Computed values

[the learned potential PET-OMATPES, at its own relaxed structure and not DFT's] orthorhombic molybdenum nickel iridium silicide (MoNiIrSi2) (space group P2_12_12_1, no. 19): MLIP-relaxed volume = 14.10 Å^3/atom, MLFF-predicted E_form after MLFF relaxation = -0.243 eV/atom, energy relative to competing phases from a machine-learning potential at its own optimized geometries = 339 meV/atom
[the learned potential PET-MAD, at its own relaxed structure and not DFT's] tetragonal hafnium tantalum carbide (HfTaC) (space group P4/mmm, no. 123): MLIP-relaxed volume = 14.58 Å^3/atom, MLFF-predicted E_form after MLFF relaxation = -0.706 eV/atom, energy relative to competing phases from a machine-learning potential at its own optimized geometries = 41 meV/atom
[the learned potential PET-OMat, at its own relaxed structure and not DFT's] orthorhombic strontium thulium silicide (SrTmSi2) (space group Cmcm, no. 63): MLIP-relaxed volume = 23.70 Å^3/atom, MLFF-predicted E_form after MLFF relaxation = -0.513 eV/atom, energy relative to competing phases from a machine-learning potential at its own optimized geometries = 129 meV/atom
[the learned potential PET-MAD, at its own relaxed structure and not DFT's] tetragonal thorium beryllium silicide (Th2BeSi2) (space group P4/mbm, no. 127): MLIP-relaxed volume = 21.15 Å^3/atom, MLFF-predicted E_form after MLFF relaxation = -0.402 eV/atom, energy relative to competing phases from a machine-learning potential at its own optimized geometries = 297 meV/atom
[the learned potential PET-MAD, at its own relaxed structure and not DFT's] monoclinic calcium gold bismuth fluoride (CaAu3BiF2) (space group P2_1/m, no. 11): MLIP-relaxed volume = 19.16 Å^3/atom, MLFF-predicted E_form after MLFF relaxation = -1.776 eV/atom, energy relative to competing phases from a machine-learning potential at its own optimized geometries = 50 meV/atom
[the learned potential PET-MAD, at its own relaxed structure and not DFT's] monoclinic Mg3 O5 Te1 (space group P2_1, no. 4): MLIP-relaxed volume = 12.47 Å^3/atom, MLFF-predicted E_form after MLFF relaxation = -2.304 eV/atom, energy relative to competing phases from a machine-learning potential at its own optimized geometries = 79 meV/atom
[the learned potential PET-MAD, at its own relaxed structure and not DFT's] Ag4CaO3 (space group I213): MLIP-relaxed volume = 17.81 Å^3/atom, MLFF-predicted E_form after MLFF relaxation = -0.799 eV/atom, energy relative to competing phases from a machine-learning potential at its own optimized geometries = 127 meV/atom
[the learned potential PET-MAD, at its own relaxed structure and not DFT's] AcZr5Ga3 (space group C2/m): MLIP-relaxed volume = 22.83 Å^3/atom, MLFF-predicted E_form after MLFF relaxation = -0.470 eV/atom, energy relative to competing phases from a machine-learning potential at its own optimized geometries = 70 meV/atom
[the learned potential PET-MAD, at its own relaxed structure and not DFT's] monoclinic yttrium molybdenum oxide (Y2MoO6) (space group P2_1, no. 4): MLIP-relaxed volume = 13.24 Å^3/atom, MLFF-predicted E_form after MLFF relaxation = -3.177 eV/atom, energy relative to competing phases from a machine-learning potential at its own optimized geometries = 44 meV/atom; vs lab value: Y2MoO6 (C2/c): volume = 12.70 Å³/atom (diffraction)
[the learned potential PET-MAD, at its own relaxed structure and not DFT's] orthorhombic silver scandium molybdenum oxide (AgScMoO5) (space group Pca2_1, no. 29): MLIP-relaxed volume = 12.69 Å^3/atom, MLFF-predicted E_form after MLFF relaxation = -2.296 eV/atom, energy relative to competing phases from a machine-learning potential at its own optimized geometries = 36 meV/atom
[the learned potential PET-OMATPES, at its own relaxed structure and not DFT's] hexagonal potassium beryllium vanadium sulfide (KBeVS3) (space group P6_3/mmc, no. 194): MLIP-relaxed volume = 20.56 Å^3/atom, MLFF-predicted E_form after MLFF relaxation = -1.126 eV/atom, energy relative to competing phases from a machine-learning potential at its own optimized geometries = 197 meV/atom
[the learned potential PET-MAD, at its own relaxed structure and not DFT's] orthorhombic Ga (space group Immm, no. 71): MLIP-relaxed volume = 19.95 Å^3/atom, MLFF-predicted E_form after MLFF relaxation = 0.015 eV/atom, energy relative to competing phases from a machine-learning potential at its own optimized geometries = 15 meV/atom; vs lab value: Ga (Cmcm): volume = 18.63 Å³/atom (220 K, diffraction)